PBE+D3(BJ) run on MoWSe₄ (Pmmn), sheet, 1 layer thick finished: electron affinity = 3.67 eV
rev-vdW-DF2 run on antimonselite (antimony(III) selenide), sheet, 1 layer thick finished: electron affinity = 4.60 eV [experiment: Sb2Se3 (Pnma): electron affinity = 4.15 eV]
B3LYP run on MnTi₂Ca₂O₈ (C2/m), (110) face, 15.6 Å thick finished: electron affinity = 2.86 eV
PBEsol run on A-type scandium(III) oxide, (0001) face, 16.7 Å thick finished: electron affinity = 3.25 eV
HSE06@PBE run on ZnSe, (110) film, about 12 Å thick, with S for the outermost Se finished: electron affinity = 3.70 eV
LDA run on 2H-tungsten(IV) sulfide (P6₃/mmc), sheet, 1 layer thick finished: electron affinity = 3.95 eV [experiment: WS2 (R3m): electron affinity = 3.62 eV (film, 1 layer, inverse photoemission with UPS)]
PBE+D3(BJ) run on 3R-molybdenum(IV) sulfide (R3m), sheet, number of layers: 3 (remark: doubtful) finished: electron affinity = 4.32 eV [experiment: MoS2 (P63/mmc): electron affinity = 4 eV]
PW91 run on zirconium titanate (C2/m), (110) face, 10.9 Å thick finished: electron affinity = 3.88 eV